DFT results

[GAM] TiSe2 [P21/c]: average volume per atom = 22.7 A^3/atom [observed: TiSe2 (P-3m1): volume = 21.80 Å³/atom (diffraction)]